compound & space group & lab value & method & remark & calculated energy band gap [eV] \\
\hline
ZrNi4Au & F-43m, #216 & - & r2SCAN & - & 0.00 \\
Na3Ce2ThTe6 & C2/m & - & HSE06 & - & 0.00 \\
RbK3Br4 & Cmmm & - & HSE06 & - & 5.62 \\
Ca2MnTcN4 & Pmmn, #59 & - & HSE06 & - & 0.93 \\
C17H13ClN4O & P-1 & - & HSE06 & - & 2.73 \\
Na2TlYI6 & R3, #146 & - & r²SCAN+rVV10 & - & 3.21 \\
Ni3VSe2S2 & Cmm2, #35 & - & HSE06 & - & 1.37 \\
Sr2InGaO5 & Cmc21, #36 & - & HSE06 & - & 3.88 \\
HoAl3Cl12 & P3112, #151 & - & HSE06 & 4f levels left out & 5.76 \\
Y2UO6 & Immm, #71 & - & HSE06 & - & 3.09 \\
Gd2GaSbO7 & Imma & - & HSE06 & - & 4.23 \\
AuU(PO4)2 & C2/m, #12 & - & HSE06 & - & 2.53 \\
PbCdGe2Cl8 & P-1, #2 & - & HSE06 & - & 3.86 \\
Ga2Te3 & Cc, #9 & Ga2Te3 (F-43m): band gap 1.1 eV (298 K) & HSE06 & - & 1.35 \\
Rb4LaAc3S8 & R-3m, #166 & - & HSE06 & - & 3.65 \\
Cs2SnI2Cl4 & I4/mmm & - & r²SCAN+rVV10 & - & 1.54 \\
BiMgAtO6 & P312, #149 & - & HSE06 & - & 1.15 \\
Sc7SiS5 & Cmcm, #63 & - & HSE06 & - & 0.00 \\
Sr2TiO(PO4)2 & Cc & - & HSE06 & - & 4.54 \\
AgSb3S5 & C2/m, #12 & - & HSE06 & - & 0.68 \\
Ra2Ag3CuSn2S8 & P1 & - & r²SCAN+rVV10 & - & 0.93 \\
BaBiBS4 & P21/m, #11 & BaBiBS4 (C2/m): band gap 2.34 eV (experimental value quoted from Geng et al.) & HSE06 & - & 2.52 \\
La6Ni2Cu & Immm, #71 & - & r2SCAN & - & 0.00 \\
MnZrSnSe3 & Cmcm & - & r²SCAN+rVV10 & - & 0.00 \\